Calculated properties

## tantalum cobalt sulfide Ta₉Co₂S₆ [P6̄2m], biaxially strained by -0.75% in the (0001) plane
DFT-PBE results
volume: 17.9 Å³/atom

## ordered In₀.₅Ga₀.₅S [P6̄m2]
PET-OMAD-S+D3(BJ) (machine-learned potential) results
volume: 22.4 Å³/atom

## strontium niobium oxide SrNb₂O₆ [P4/mmm], biaxially strained by +1.5% in the (001) plane
DFT-PBEsol results
volume: 13.9 Å³/atom
measured: unstrained SrNb2O6 (P21/c): volume = 13.18 Å³/atom (diffraction)

## yttrium aluminum nitride YAlN₂ [P6̄m2]
LAK results
volume: 14.3 Å³/atom

## SiNbCN [R3m]
DFT-PBEsol results
volume: 9.4 Å³/atom

## FeSi-type RuSi, biaxially strained by +0.75% in the (001) plane
DFT-PBEsol results
volume: 13.0 Å³/atom

## Ag5HgSbO6 [P-31c]
SevenNet-0 (machine-learned potential) results
volume: 15.1 Å³/atom

## AuCuSbBi [P3m1]
PET-OMat-S (machine-learned potential) results
volume: 23.1 Å³/atom

## lanthanum antimonide La₂Sb [I4/mmm]
PET-OMAD-S (machine-learned potential) results
volume: 31.7 Å³/atom
measured: volume = 32.32 Å³/atom (diffraction)

## Al₄N₃F₃ [C2], biaxially strained by -1% in the (001) plane
PET-OMAD-S+D3(BJ) (machine-learned potential) results
volume: 9.4 Å³/atom

## scandium thallium arsenide ScTlAs₂ [P3m1], at p = 4 GPa
PET-OMat-S (machine-learned potential) results
volume: 25.2 Å³/atom

## ordered Al₁.₅In₀.₅O₃ [Pc]
DFT-PBEsol results
volume: 9.2 Å³/atom

## ordered Ge₀.₅Si₀.₅O₂ [P2₁], biaxially strained by -1.5% in the (001) plane
DFT-PBEsol results
volume: 14.3 Å³/atom

## beta-PbO₂ [P4₂/mnm]
LAK results
volume: 14.6 Å³/atom
measured: volume = 13.87 Å³/atom (diffraction)

## platinum palladium ruthenium silicide PtPdRu₂Si₄ [Pm]
MACE-MPA-0 (machine-learned potential) results
volume: 14.4 Å³/atom

## SrHfNi4Si4 [C2/m], +1.5% biaxial strain in the (010) plane
DFT-PBEsol results
volume: 14.7 Å³/atom

## tetragonal TiCaO₃ [I4/mcm]
CHGNet 0.3.0 (machine-learned potential) results
volume: 11.5 Å³/atom
measured: volume = 11.76 Å³/atom (298 K, diffraction)

## CoIrSi2 [P21]
DFT-PBEsol results
volume: 12.0 Å³/atom

## ordered W₀.₅Mo₀.₅C [Pmm2], ε_[010] = +0.8%, uniaxial
DFT-PBE results
volume: 10.5 Å³/atom

## bismuth niobium telluride BiNbTe₄ [Imma], biaxially strained by -1% in the (010) plane
optB88-vdW results
volume: 35.0 Å³/atom

## magnesium niobium sulfide MgNb₂S₆ [P4₂/mnm]
SevenNet-0 (machine-learned potential) results
volume: 21.6 Å³/atom

## Si₂P₂O [Cmc2₁]
DFT-PBEsol results
volume: 18.0 Å³/atom

## GdAsO3 [P21/c]
PBE+U results
volume: 14.8 Å³/atom

## potassium cobalt oxide KCoO₂ [I4̄], biaxially strained by -0.75% in the (001) plane
DFT-PBE results
volume: 15.1 Å³/atom
measured: unstrained KCoO2 (P4/nmm): volume = 14.36 Å³/atom (diffraction)